## RaPdI6 [R-3m]
optB86b-vdW results
theoretical band gap: 0.0 eV

## niobium gallium carbide (Nb2GaC) [R3m]
HSE06 results
density of states within about 0.2 eV of the Fermi level: 0.325 states/eV per atom
mean Fermi velocity: 5.843 10⁵ m/s

## Ga3AlAs2Sb2 [P3m1], -1% biaxial strain in the (11-20) plane
PBEsol results
volume: 25 Å³ per atom

## In2SnPb [I-4m2]
r²SCAN results
remark: without LO-TO splitting
highest zone-center phonon: 97 cm⁻¹

## Mg2NiCu [Fm-3m]
vdW-DF2 results
density of states within about 0.2 eV of the Fermi level: 0.437 states/eV per atom
mean Fermi velocity: 7.821 10⁵ m/s

## Mg3La [P6_3/mmc]
rev-vdW-DF2 results
volume: 28 Å³ per atom
measured: Mg3La (Fm-3m): volume 26.29 Å³/atom (diffraction)

## Fe3PdB2 [Fmm2]
HISS results
volume: 10 Å³ per atom

## AlBNP [P3m1], -2% uniaxial strain along [1-100]
PET-MAD-S 1.6 (machine-learned potential) results
mean lattice thermal conductivity at 300 K: 208.6 W/(m K)
lattice thermal conductivity across the c axis at 300 K: 244.1 W/(m K)
lattice thermal conductivity along the c axis at 300 K: 137.8 W/(m K)
mean lattice thermal conductivity at 300 K with a single isotope of each element: 213.8 W/(m K)

## Mo2AlRh [Cmmm]
r²SCAN results
formation energy: -0.2 eV per atom

## ZrHfN2 [Pmmn]
r²SCAN results
electron-phonon coupling constant λ: 0.864
electrons' mean free path at 300 K: 4.434 nm

## cristobalite-type boron arsenate [I-4]
PET-MAD-S 1.6 (machine-learned potential) results
lowest optical phonon at the zone centre (negative if imaginary): 213.9 cm⁻¹
mean lattice thermal conductivity at 300 K: 40.92 W/(m K)
lattice thermal conductivity across the c axis at 300 K: 42.82 W/(m K)
lattice thermal conductivity along the c axis at 300 K: 37.11 W/(m K)
mean lattice thermal conductivity at 300 K with a single isotope of each element: 41.04 W/(m K)

## Pb6HgSe3Te4 [R3m]
MACE-MPA-0 (machine-learned potential) results
formation energy: -0.3 eV per atom

## Rh4Fe [I4/m]
v2-sregTM results
remark: not the ground state
density of states within about 0.2 eV of the Fermi level: 1.179 states/eV per atom
spin polarisation near the Fermi level: 9.37 %
largest spin moment on one atom: 3.049 μB

## Lu2BiSbO8 [C2]
r²SCAN results
volume: 12 Å³ per atom

## HfMoB4 [P6/mmm]
LDA results
formation energy: -0.7 eV per atom

## TiNbVBi [I4/mmm], +1% biaxial strain in the (100) plane, other dimensions held
optB88-vdW results
density of states within about 0.2 eV of the Fermi level: 0.834 states/eV per atom

## In2B3As3Sb2 [Imm2], at 16 GPa
PBEsol results
density of states within about 0.2 eV of the Fermi level: 0.351 states/eV per atom

## titanium orthosilicate (TiSiO4) [P2/c]
r2SCAN+rVV10 results
volume: 9 Å³ per atom

## pyrochlore Lu2V2O7
MACE-MPA-0 (machine-learned potential) results
volume: 11 Å³ per atom

## NaSr2AcTe2Se2 [P2/m], +2% uniaxial strain along [010]
HSE06 results
theoretical band gap: 2.1 eV

## CdAsP [C2]
r²SCAN results
lowest optical phonon at the zone centre (negative if imaginary): 58.07 cm⁻¹
mean lattice thermal conductivity at 300 K: 3.839 W/(m K)
mean lattice thermal conductivity at 300 K with a single isotope of each element: 3.881 W/(m K)

## Cd4S3Te [Cm]
LDA results
formation energy: -0.6 eV per atom

## CaTiZnGa [F-43m], on the lattice of CaScZnGa
PBEsol results
magnetic moment: 0.3 μB per atom

## YScZn6 [P4/mmm]
MACE-MPA-0 (machine-learned potential) results
lowest optical phonon at the zone centre (negative if imaginary): 15.75 cm⁻¹